Calculated properties

## NaInF4 [I4_1/amd], ion: F, by: vacancy
the learned potential PET-MAD (on structures that it relaxed and DFT didn't) results
MLIP energy barrier for fluorine migration via the vacancy mechanism: 0.03 eV
activation energy for fluorine migration in all three dimensions by the vacancy mechanism, from a machine-learned interatomic potential: 0.12 eV

## ScIrIn [Pnma], no spin
r2SCAN results
volumetric mass density: 10.06 g/cm³
cohesive energy: 5.24 eV/atom
Fermi-level density of states: 0.506 per eV per atom

## Rb17Gd5O16 [Cm]
r2SCAN results
remark: the magnetic order is undecided
largest site-resolved magnetic moment: 6.79 μ_B
net magnetization: 0.09 T
energy gain of the FM state over the most stable alternative spin configuration: -1 meV per magnetic atom

## SrCaMn2O2S2 [P3m1]
r2SCAN results
volumetric mass density: 3.69 g/cm³
decomposition energy (negative if stable): 12 meV/atom
cohesive energy: 4.91 eV/atom

## K2SrSnI6 [C2]
r2SCAN results
cell volume per atom: 48.2 Å^3/atom

## Ir3Be5 [Cmmm]
PBE results
magnetic moment per atom: 0.00 μB per atom

## beta-Li3Sb
HSE06 results
calculated lowest direct bandgap: 3.11 eV
measured: Li3Sb (Fm-3m): smallest direct gap 3.1 eV (film, optical)

## CoF2 [P-3m1]
r2SCAN+rVV10 results
remark: the magnetic order is undecided
magnetic moment per atom: 0.00 μB per atom